Computed values

At the r2SCAN level, InBaIO6 (P312) shows an average volume per atom of 16.2 Å³/atom. According to r2SCAN, Al3MoTi2 (Cmmm) has an average volume per atom of 15.6 Å³/atom. According to r2SCAN, Ir3BaGe2 (P6/mmm) has an average volume per atom of 18.4 Å³/atom. At the r²SCAN+rVV10 level, PbCs4S3 (P21) shows an average volume per atom of 40.0 Å³/atom. According to r2SCAN, CuPbK2F8 (P-1) has an average volume per atom of 17.1 Å³/atom. According to r2SCAN, Pu2NpCa3N6 (C2/m) has an average volume per atom of 15.1 Å³/atom. At the r²SCAN+U level, brannerite-type copper metavanadate (C2/m) shows an average volume per atom of 11.0 Å³/atom. At the r2SCAN level, AgPd2RhMg4 (R-3m) shows an average volume per atom of 15.9 Å³/atom. At the r²SCAN+U level, PuLaSr2O6 (P21/c) shows an average volume per atom of 16.2 Å³/atom. At the r2SCAN level, Ca2Ni16In (R3m) shows an average volume per atom of 12.8 Å³/atom. At the r2SCAN level, YLa2Cs3O6 (C2/m) shows an average volume per atom of 20.3 Å³/atom. According to r²SCAN+rVV10, Bi2Ba6ON (Fm-3m) has an average volume per atom of 32.6 Å³/atom. According to r2SCAN, FeHfMgSc (P4mm) has an average volume per atom of 19.5 Å³/atom. According to r2SCAN, Cu3Pd3Fe2 (Immm) has an average volume per atom of 13.0 Å³/atom. According to r²SCAN+rVV10, CsCuHfTe2S (Cmcm) has an average volume per atom of 28.3 Å³/atom. When NiYbO3 (P21/c) is measured, the volume is 10.35 Å³/atom (diffraction). According to r²SCAN+U, perovskite NiYbO3 (P21/c) has an average volume per atom of 10.4 Å³/atom. According to r²SCAN+rVV10, Ba2InTiTe5 (Cmc21) has an average volume per atom of 34.5 Å³/atom. According to r2SCAN, K2Np3VO12 (C2/m) has an average volume per atom of 17.1 Å³/atom. As measured, Fe14Y2B (P42/mnm) has a volume of 13.54 Å³/atom (diffraction). According to r2SCAN, Fe14Y2B (P42/mnm) has an average volume per atom of 13.4 Å³/atom. As measured, CrNdGe3 (P63/mmc) has a volume of 18.50 Å³/atom (295 K, diffraction). According to r2SCAN, CrNdGe3 (P63/mmc) has an average volume per atom of 19.3 Å³/atom. At the r²SCAN+rVV10 level, K2Ag2TiTe4 (C222) shows an average volume per atom of 32.0 Å³/atom. According to r2SCAN, WNbTaTi (F-43m) has an average volume per atom of 17.1 Å³/atom. At the r²SCAN+U level, Mn2CaO6 (C2/m) shows an average volume per atom of 11.8 Å³/atom. According to r2SCAN, Al2Au2Pd (Cmc21) has an average volume per atom of 16.0 Å³/atom. According to r²SCAN+rVV10, HfK2Se3 (Cmcm) has an average volume per atom of 31.4 Å³/atom. At the r²SCAN+rVV10 level, InFrTe (Cmcm) shows an average volume per atom of 42.6 Å³/atom. At the r²SCAN+rVV10 level, Sb3Te (Pmm2) shows an average volume per atom of 30.4 Å³/atom. According to r2SCAN, Zr3Ni2RuGa3 (P-62m) has an average volume per atom of 16.0 Å³/atom. According to r²SCAN+U+rVV10, Ga2NiCl8 (C2/c) has an average volume per atom of 24.5 Å³/atom. According to r²SCAN+rVV10, C12H12CoS (C2) has an average volume per atom of 9.6 Å³/atom. According to r²SCAN+rVV10, Nb2CrTe2Se4 (P1) has an average volume per atom of 23.6 Å³/atom. Experiment gives C12H16FeN2O8 (C2/m) a volume of 9.48 Å³/atom (293 K, diffraction). At the r²SCAN+rVV10 level, C12H16FeN2O8 (C2/m) shows an average volume per atom of 8.8 Å³/atom.